Simulation summary

Formula	Space group	System	Functional	Result	measured
intermetallic MoRh$_{2}$Co	I4/mmm, tetragonal	(100)-oriented surface, 7.5 Å thick	r²SCAN+rVV10	density of states within about 0.2 eV of the Fermi level 1.069 states/eV per atom; spin polarisation near the Fermi level -3.23 %; largest spin moment on one atom 2.121 μB	-
Rh2WO6	P42/mnm	(001) surface, 4.5 Å film	PET-OMat-S (machine-learned potential)	surface energy 1.76 J/m²	-
USbTe	P4/nmm	-	DFT-HSE06	net magnetic moment 0.94 μB per atom	saturation moment per atom 0.6433 μB (2 K, vibrating-sample magnetometry)
intermetallic Ag$_{5}$Cu	Cm, monoclinic	(010)-oriented surface, 7.1 Å thick	MEAM (force field)	surface energy 0.95 J/m²	-